Computed values

## hexagonal AlN (11-20) grown on rhombohedral Cs2O (0001)
r²SCAN+rVV10 results
work of separation: 0.292 J/m²
shortest distance across: 3.37 Å
interface dipole: 0.939 eV

## cubic SrF2 (111) grown on tetragonal SrMoO4 (101)
r²SCAN+rVV10 results
work of separation: 0.519 J/m²
shortest distance across: 2.51 Å
interface dipole: 0.360 eV

## hexagonal V2AlC (0001) grown on hexagonal Si3N4 (10-10), lattice match 2
r²SCAN+rVV10 results
shortest distance across: 2.03 Å
interface dipole: -0.553 eV

## orthorhombic FeAl3Si2 (110) on a cubic CuI (110) substrate, lattice match 2
r²SCAN+rVV10 with HSE06 band edges results
remark: this method failed a lab check: a barrier's change between two metals on one substrate
electron barrier: 2.03 eV
hole barrier: 0.524 eV

## Pnma PdSi(011) on Fm-3m BaO(100)
r²SCAN+rVV10 with HSE06 band edges results
remark: this method failed a lab check: a barrier's change between two metals on one substrate
electron barrier: 0.738 eV
hole barrier: 2.49 eV

## hexagonal Ti (0001) grown on cubic ZnS (111)B, lattice match 3
r²SCAN+rVV10 results
shortest distance across: 2.41 Å
interface dipole: -0.565 eV

## Cd3Zn13O2S14 (P-4m2), (201) face
r2SCAN results
remark: may be polar
surface energy: 0.60 J/m2

## cubic CsF (100)/cubic NaBr (100) heterojunction, lattice match 2
r²SCAN+rVV10 with HSE06 band edges results
valence offset (film less substrate): -0.592 eV
conduction offset (film less substrate): 1.42 eV

## 36H-silicon carbide (P3m1)
r2SCAN results
volume: 10.3 Å³/atom
expt.: volume = 10.33 Å³/atom (diffraction)

## cubic Co2MnSi (111) on a cubic Li2S (111) substrate
r²SCAN+rVV10 with HSE06 band edges results
remark: this method failed a lab check: a barrier's change between two metals on one substrate
electron barrier: 1.22 eV
hole barrier: 3.11 eV

## cubic RbH (100) grown on orthorhombic SrCaSn (001)
r²SCAN+rVV10 results
work of separation: 0.570 J/m²
shortest distance across: 2.28 Å
interface dipole: -2.07 eV

## cubic SrTiO3 (100)/tetragonal CuBSe2 (101) heterojunction
r²SCAN+rVV10 with HSE06 band edges results
valence offset (film less substrate): -2.41 eV
conduction offset (film less substrate): -1.42 eV

## cubic ScSe (100) on a cubic Rb2Te (110) substrate
r²SCAN+rVV10 with HSE06 band edges results
remark: this method failed a lab check: a barrier's change between two metals on one substrate
electron barrier: 0.322 eV
hole barrier: 2.20 eV

## Fd-3m LaPt2(110) on Pmc21 AlGaN2(100) [wurtzite (11-20)]
r²SCAN+rVV10 results
shortest distance across: 2.20 Å
interface dipole: -0.896 eV

## HfNi4Be2Si2 (P4/mmm), (102) face, spin polarization neglected
r2SCAN results
surface energy: 2.12 J/m2

## cubic SnF3 (100)/cubic ScPdSb (100) heterojunction
r²SCAN+rVV10 with HSE06 band edges results
valence offset (film less substrate): -3.27 eV
conduction offset (film less substrate): 0.299 eV